Computed values

| formula | symmetry | case | experiment | functional | remark | result |
|---|---|---|---|---|---|---|
| GeTa4C4Sn | P3m1 | - | - | LAK | - | theoretical band gap 0.00 eV |
| cubic zirconium oxysulfide | - | - | volume 15.40 Å³/atom (diffraction) | PBE | - | volume 15.8 Å³ per atom |
| Ba2TiSnO6 | Fm-3m, No. 225 | - | - | SevenNet-0 (machine-learned potential) | - | energy of formation -2.69 eV per atom |
| A15 Ti3Au | - | - | volume 16.54 Å³/atom (diffraction) | PBEsol | - | volume 16.0 Å³ per atom |
| Na2S3 | Cmc21 | - | - | PBEsol | - | volume 20.7 Å³ per atom |
| PtCuAl2 | P2/m | - | - | PBEsol | - | energy of formation -0.49 eV per atom |
| WRuO4 | Cmmm | at 8 GPa | - | PBEsol | - | volume 10.4 Å³ per atom |
| Sn3GeSi2N8 | Pm | - | - | PBEsol | - | volume 13.4 Å³ per atom |
| rock-salt tantalum monocarbide | - | +3% [001] uniaxial strain | unstrained TaC (cubic, Fm-3m): density 14.5 g/cm³ (293 K) | PBEsol | - | density 14.28 g/cm³; mean distance to the nearest neighbour 2.214 Å; shortest distance from C to its first shell of neighbours 2.214 Å; longest distance from C to its first shell of neighbours 2.288 Å; mean transverse strain -0.348 % |
| Bi2FeAlO6 | P4/mmm, No. 123 | - | - | PBE | - | lattice constant a 3.805 Å; lattice constant c 7.713 Å; density 8.875 g/cm³; mean distance to the nearest neighbour 2.058 Å; shortest distance from Al to its first shell of neighbours 1.896 Å; longest distance from Al to its first shell of neighbours 1.902 Å |
| CaFe2Mn2O8 | C2/m, No. 12 | - | - | PBE+U | - | net moment 0.00 μB per atom |
| Hf3ZrSe8 | - | isolated sheet | - | WC | - | ionization potential 5.56 eV |
| sphalerite zinc(II) selenide | - | (001) biaxial strain, ε∥ = +1%, ε⊥ = 0 | unstrained ZnSe (F-43m): refractive index 2.66 (at 588 nm); unstrained ZnSe (cubic, F-43m): electronic permittivity 5.9 | PBE | doubtful | mean electronic relative permittivity 7.590; long-wavelength refractive index (mean over directions) 2.755 |
| AuIn8Sb | C222, No. 21 | fixed AuSn8Sb cell | - | r²SCAN | - | density of states within about 0.2 eV of the Fermi level 0.413 states/eV per atom |
| InAlPAs | Pmm2, No. 25 | (001) in-plane biaxial strain of +1.5% | - | PW91 | - | theoretical smallest direct gap 0.856 eV |
| tetragonal BaNi2As2 | - | pressure: 8 GPa | - | PBEsol | - | change in volume -8.954 % |
| Pt2Cu3Al5 | P4/mmm | +0.75% biaxial strain in the (001) plane | - | EAM (force field) | doubtful: it relaxed to a cell whose proportions differ from the given one's by over 8% | volume 15.1 Å³ per atom |
| 3R β-diindium triselenide | - | - | a = 4.025, c = 28.762 Å (α (rhombohedral, R)); In2Se3 (P63/mmc): density 5.67 g/cm³ | r2SCAN+D3(BJ) | - | density 6.087 g/cm³; mean distance to the nearest neighbour 2.704 Å; lattice constant a 3.960 Å; lattice constant c 28.12 Å; mean distance from the Se site to its first shell of neighbours 2.795 Å |
| Ge4SSe3 | Pmc2_1, No. 26 | -2% [100] uniaxial strain | - | rev-vdW-DF2 | - | lattice constant a 7.520 Å; lattice constant b 4.457 Å; lattice constant c 10.89 Å; density 5.091 g/cm³; mean distance to the nearest neighbour 2.521 Å; shortest distance from Se to its first shell of neighbours 2.577 Å |
| Ta2AsP | Imm2 | - | - | PBE | - | volume 16.7 Å³ per atom |
| cubic perovskite TlNiF3 | - | - | - | r²SCAN | - | highest zone-centre vibration of the computed cell 472.9 cm⁻¹; largest spin moment on one atom 1.721 μB |
| PZT 50/50 (Pb2ZrTiO6) | R3m, No. 160 | - | - | PBE | - | theoretical band gap 2.58 eV |
| Zn2ScAl3O8 | Cm, No. 8 | - | - | MACE-MPA-0 (machine-learned potential) | - | volume 10.8 Å³ per atom |
| Cs2CoAsI | Ima2, No. 46 | - | - | LDA | - | volume 33.9 Å³ per atom |